With GGA-PBEsol, we obtain for O$_\text{S}$ in CaAg$_{2}$GaS$_{4}$ (#121) (1 in 16) a density of states within about 0.4 eV of the Fermi level of 0.226 states/eV per atom.
With HSE, we obtain for the InGa$_{4}$As$_{4}$Sb (100) surface (#44) (4.1 Å film) a mean distance to the nearest neighbour of 2.451 Å, a distance between the film's outermost nuclei of 3.580 Å and a shortest distance between two atoms of 2.394 Å.
Calculations on a neutral N vacancy (site 2 of 2) in Zr4AuN3 (P63/mmc) (48-atom cell) with GGA-PBEsol yield a density of states within about 0.4 eV of the Fermi level of 0.458 states/eV per atom.
Calculations on the CaAu$_{2}$AgZn$_{2}$ (10$\bar{1}$0) surface (#164) (7.7 Å film) with LDA yield a work function of 4.11 eV.
Calculations on the (11-20) surface of ZnMoN2 (P63mc) (4.3 Å film) with r²SCAN yield an electron affinity of 4.62 eV.
Calculations on Si$_\text{Ga}$ (next to 1 As and 3 P) in Ga$_{6}$P$_{2}$As$_{3}$Sb (#6) (1 in 12) with PET-OMat-S (machine-learned potential) yield a substitution energy of 1.17 eV.
Calculations on Ga$_\text{Mn}$ in Cu$_{2}$MnZrS$_{4}$ (#42) (1 in 4) with BEEF-vdW (remark: doubtful: the moment doesn't fit the electron count, so bands are partly filled on this k-mesh) yield a net spin moment of the cell of 4.669 μB and a largest spin moment on one atom of 4.024 μB.
With r²SCAN, we obtain for the (001) surface of La2IrRhB2N2 (P-4m2) (15.0 Å film) a mean distance to the nearest neighbour of 1.943 Å, a distance between the film's outermost nuclei of 12.63 Å and a shortest distance between two atoms of 1.452 Å.
Calculations on SiSb$_{4}$Te$_{7}$ (#164) with LDA yield a calculated widest gap near the Fermi level of 0.261 eV and a calculated gap between filled and empty levels of 0.261 eV.
With MS-B86bl, we obtain for LaNi$_{2}$SnP (#129) a density of states within about 0.2 eV of the Fermi level of 0.607 states/eV per atom.
Calculations on Sb$_\text{Pt}$ (6-fold site) in Pt$_{3}$Se$_{4}$ (#141) (1 in 12) with r²SCAN (remark: doubtful: it includes the strain energy of another functional's geometry) yield a substitution energy of 1.19 eV.
Experimentally, undoped Ga2Se3 (Cc) has a band gap of 2.28 eV (optical absorption edge). Calculations on Al$_\text{Ga}$ in orthorhombic Ga$_{2}$Se$_{3}$ (1 in 18) with r²SCAN yield a calculated widest gap near the Fermi level of 1.099 eV and a calculated gap between filled and empty levels of 1.099 eV.
With GGA-PBEsol, we obtain for Sn$_\text{In}$ (site 2 of 6) in In$_{6}$NP$_{4}$As (#156) (1 in 18) (remark: doubtful) a substitution energy of 0.56 eV.
With r2SCAN+SOC, we obtain for the Ta$_{2}$RuN$_{3}$ (10$\bar{1}$0) surface (#189) (4.4 Å film) a surface energy of 3.34 J/m².
Calculations on Ag substituting for Na in juangodoyite Na2CuC2O6 (P21/c) (1 in 8) with HSE (remark: doubtful: it includes the strain energy of another functional's geometry) yield a substitution energy of 3.28 eV.
With PBEsol+D3(BJ), we obtain for HgZn4S3Te2 (R3m) a formation energy of -0.41 eV per atom.